Formula  Symmetry  Case  Method  Remark  Computed least direct gap [eV]  experimental value
rhombohedral CdCl2  R-3m  -  HSEsol  -  5.11  band gap = 6.4 eV (single crystal, near-normal-incidence reflectance)
cubic TlI  -  -  r²SCAN0  -  3.54  TlI (Cmcm): band gap = 2.79 eV
monoclinic CaAl4O7  C2/c  -  BLYP  -  4.02  -
orthorhombic GdScO3  Pnma  -  r²SCAN+D4  -  4.64  -
chalcopyrite ZnSnAs2  -  r2SCAN+rVV10 optimized structure  LAK  -  0.78  band gap = 0.7 eV
orthorhombic GeSe  -  -  GGA-PBE  -  0.97  smallest direct gap = 1.15 eV (single crystal, room-temperature absorption)
chlorargyrite (AgCl)  -  -  GGA-PBEsol  -  3.02  smallest direct gap = 5.15 eV
orthorhombic CsSmGeSe4  P2_12_12_1  r2SCAN+rVV10 optimized structure  an optimally tuned hybrid  4f levels left out  3.30  band gap = 2.2 eV (orthorhombic)